Calculated properties

tetragonal V₂FeIr₉ in P4/mmm; PBEsol+DMFT (remark: not the ground state); largest long-lived d-shell local moment in the paramagnetic state 2.135 μB; instantaneous d-shell moment (maximum over sites) 2.546 μB
trigonal Sn₆GeC₅ in P3m1; r2SCAN; E_f 0.9 eV/atom
As2Se3 in C2/m; PET-OMAD-S+D3(BJ) (machine-learned potential); cell volume per atom 21 Å³ per atom [experiment: volume = 23.13 Å³/atom (diffraction)]
rhombohedral VSb₃Te₈ in R3̄m; sX-LDA; theoretical band gap Eg 0.0 eV
rhombohedral B₇N₅P₂ in R3m; r2SCAN; cell volume per atom 7 Å³ per atom
trigonal TiMoS₂Te₂ in P3m1; rev-vdW-DF2; cell volume per atom 22 Å³ per atom
cubic Sr₂HfSnO₆ in Fm3̄m, P = 10 GPa; LAK (remark: doubtful); direction-averaged hole mass mh (harmonic mean) 1.166 mₑ
monoclinic BaSrZn₄O₆ in C2/m; evGW0@PBEsol; theoretical minimum direct energy gap 3.089 eV
C24H16 in P21, at 4 GPa; r2SCAN+D3(BJ) (remark: without LO-TO splitting); highest phonon wavenumber at q = 0 (without LO–TO splitting) 3259 1/cm
monoclinic Rb₄NiO₄ in C2/m; r2SCAN; E_f -1.2 eV/atom
triclinic TaVPt₂Se₈ in P1̄; HSE06 (remark: doubtful); theoretical band gap Eg 0.3 eV
tetragonal Au₅FCl₄ in I4/mmm; r2SCAN; effective mass of electrons 0.44 mₑ
orthorhombic TiW₂Al₆ in C222; HSE06; DOS within ~0.2 eV of EF 0.483 states/eV per atom
GaPdMn2N in P4/mmm; LDA (remark: not the ground state); theoretical band gap Eg 0.0 eV
hexagonal La₄PdCuZn₂ in P6̄m2; rVV10 (remark: doubtful); length of lattice vector c 12.37 Å
rhombohedral PbZn₃S₄ in R3m, fixed PbZn₃Se₄ cell; r2SCAN; direction-averaged hole mass mh (harmonic mean) 0.555 mₑ
monoclinic C₉H₃Br₂NO₂S in C2/c; LDA (remark: doubtful: it includes the strain energy of another functional's geometry); E_f -0.1 eV/atom
monoclinic cadmium metatantalate (CdTa₂O₆) in C2/m; MACE-MPA-0 (machine-learned potential); arithmetic mean of the Voigt and Reuss shear moduli 45.22 GPa; VRH-averaged elastic modulus E 118.3 GPa; ν_VRH 0.308; isotropic aggregate VP 4.649 km s⁻¹; polycrystalline shear wave velocity 2.447 km s⁻¹; Debye temperature ΘD from the average sound velocity 338.6 K
tetragonal UNiP₂ in P4/nmm, +1% biaxial strain parallel to (001); PET-OMat-S (machine-learned potential); ΔE vs. the undeformed cell 2.157 meV atom⁻¹; average in-plane stress (tensile positive) 2.087 GPa
ZrTiGe2O8 in I-4, -1.2% biaxial strain in the (001) plane; PBEsol; ΔE vs. the undeformed cell 4.379 meV atom⁻¹; average in-plane stress (tensile positive) -5.967 GPa
rhombohedral C₃H₁₂AlN in R3m, P = 1 GPa; r2SCAN+D3(BJ) (remark: doubtful: two programs disagree under rVV10); direction-averaged hole mass mh (harmonic mean) 3.240 mₑ
Zr2WTi2C5 in R3m, R3m order with 12% unlike pairs; r2SCAN; cell volume per atom 11 Å³ per atom
triclinic MoW₃Rh₈ in P1̄; PBEsol; cell volume per atom 14 Å³ per atom
rhombohedral LaYSbBi in R3m, uniaxial [112̄0] strain of +2%; WC; theoretical band gap Eg 0.0 eV